{"compound": "InAlSbAs", "space_group": "P3m1", "system": "(11-20) surface, 19.7 Å film", "method": "r²SCAN+D3(BJ)-ATM", "electron affinity [eV]": 4.16}
{"compound": "ScSbSeTe₂", "space_group": "R3m, no. 160", "system": "atomically thin sheet, 1-layer", "method": "PBE+D3(BJ)", "remark": "doubtful", "electron affinity [eV]": 3.27}
{"compound": "In₂NP", "space_group": "P3m1, no. 156", "system": "(11-20) slab, t_film = 3.8 Å", "method": "GGA-PBEsol", "electron affinity [eV]": 3.80}
{"compound": "GeTiO3", "space_group": "R-3", "system": "sheet, 1 layer", "method": "LDA", "electron affinity [eV]": 4.13}
{"compound": "HfZrS₄", "space_group": "C2/m, no. 12", "system": "atomically thin sheet, layer count 2", "method": "LDA", "electron affinity [eV]": 5.54}
{"compound": "β-lithium gallium oxide", "system": "(100) slab, t_film = 13.5 Å", "method": "GGA-PBEsol", "electron affinity [eV]": 3.73}
{"compound": "Mg₄CdSe₅", "space_group": "R3m, no. 160", "system": "(11-20) slab, t_film = 6.4 Å", "method": "GGA-PBE", "electron affinity [eV]": 3.60}
{"compound": "rock-salt SnTe", "space_group": "Fm-3m", "system": "(001) surface, 16.0 Å film", "lab value": "SnTe (Fm-3m): electron affinity 4.2 eV (8e+20 carriers per cm³, from Al-Al2O3-SnTe junction, tunnelling)", "method": "SCAN", "electron affinity [eV]": 3.88}
{"compound": "InSe (indium monoselenide)", "space_group": "R3m, no. 160", "system": "atomically thin sheet, 1-layer", "lab value": "InSe (layered, R3m): electron affinity 4.45 eV (few layers)", "method": "LDA", "electron affinity [eV]": 4.47}
{"compound": "Al₄P₃As", "space_group": "Cm, no. 8", "system": "(010) slab, t_film = 9.8 Å", "method": "GGA-PBEsol", "electron affinity [eV]": 4.77}
{"compound": "chalcostibite-type copper antimony diselenide", "system": "(010) slab, t_film = 6.1 Å", "lab value": "CuSbSe2 (Pnma): electron affinity 3.84 eV (hydrazine solution-processed film, from valence band edge plus gap)", "method": "GGA-PBEsol", "electron affinity [eV]": 4.07}
{"compound": "CaCdS₂O₈", "space_group": "Amm2, no. 38", "system": "(010) slab, t_film = 10.4 Å", "method": "GGA-PBEsol", "electron affinity [eV]": 3.95}
{"compound": "SiGe", "space_group": "Cm, no. 8", "system": "(010) slab, H-terminated 5.9 Å slab", "method": "PBE0@PBE", "electron affinity [eV]": 2.66}
{"compound": "BaSeS", "space_group": "Cc, no. 9", "system": "(010) slab, t_film = 7.2 Å", "method": "HSE06@PBE", "electron affinity [eV]": 2.30}
{"compound": "rutile germania", "system": "(101) slab, t_film = 9.6 Å", "method": "LDA", "electron affinity [eV]": 6.58}
{"compound": "Cu2O", "space_group": "Pn-3m", "system": "(111) surface, 9.8 Å film", "lab value": "Cu2O (cuprite, Pn-3m): electron affinity 3.1 eV (300 K, approximate)", "method": "HSE06", "electron affinity [eV]": 3.75}
{"compound": "SnGe", "space_group": "F-43m, no. 216", "system": "(110) slab, H-terminated 10.8 Å slab", "method": "LDA", "electron affinity [eV]": 4.16}
{"compound": "K₄ZnAs₂", "space_group": "R-3m, no. 166", "system": "(11-20) slab, t_film = 5.7 Å", "method": "r²SCAN", "electron affinity [eV]": 1.30}
{"compound": "Si₂GeN₄", "space_group": "P2₁/m, no. 11", "system": "(010) slab, t_film = 7.5 Å", "method": "PBE+D3", "electron affinity [eV]": 4.94}
{"compound": "Hf₂ZrS₆", "space_group": "C2/m, no. 12", "system": "atomically thin sheet, 1-layer", "method": "PBE+D3(BJ)", "electron affinity [eV]": 5.22}
{"compound": "WSiC₂", "space_group": "P3m1, no. 156", "system": "(11-20) slab, t_film = 4.6 Å", "method": "GGA-PBE", "electron affinity [eV]": 4.66}
{"compound": "SnGe₂Sb₆Te₁₂", "system": "atomically thin sheet", "method": "GGA-PBEsol", "electron affinity [eV]": 4.10}
{"compound": "TlVO₃ (thallium metavanadate)", "space_group": "Pbcm, no. 57", "system": "(010) slab, t_film = 16.4 Å", "method": "GGA-PBEsol", "electron affinity [eV]": 4.26}
{"compound": "La2ScAlO6", "space_group": "R-3", "system": "(11-20) surface, 11.1 Å film", "method": "GGA-PBEsol", "electron affinity [eV]": 2.20}
{"compound": "hexagonal-diamond germanium", "space_group": "P6₃/mmc, no. 194", "system": "(11-20) slab, H-terminated 4.0 Å slab", "method": "LDA", "electron affinity [eV]": 2.93}
{"compound": "BaMoS₄", "space_group": "I4₁/a, no. 88", "system": "(001) slab, t_film = 8.1 Å", "method": "r²SCAN", "electron affinity [eV]": 4.41}
{"compound": "Bi₃SbSe₂Te₄", "space_group": "Cm, no. 8", "system": "(010) slab, t_film = 8.6 Å", "method": "GGA-PBEsol", "electron affinity [eV]": 4.28}
{"compound": "BiSbS₃", "space_group": "R3m, no. 160", "system": "atomically thin sheet, layer count 2", "method": "PBE0@PBE", "remark": "doubtful", "electron affinity [eV]": 4.75}
{"compound": "cubic indium(III) phosphide", "space_group": "F-43m, no. 216", "system": "(110) slab, t_film = 16.8 Å", "lab value": "electron affinity 4.4 eV ((110) face, derived from the photoelectric threshold)", "method": "HSE06@PBE", "electron affinity [eV]": 4.12}
{"compound": "TiGeO₄", "space_group": "Cmmm, no. 65", "system": "(100) slab, t_film = 6.4 Å", "method": "RPBE", "electron affinity [eV]": 4.92}
{"compound": "InScO₃", "space_group": "C2/m, no. 12", "system": "(100) slab, t_film = 11.5 Å", "method": "GGA-PBEsol", "electron affinity [eV]": 4.16}
{"compound": "Bi2OS2", "space_group": "P4/nmm", "system": "sheet, 2 layers", "method": "r²SCAN+D3(BJ)", "electron affinity [eV]": 4.19}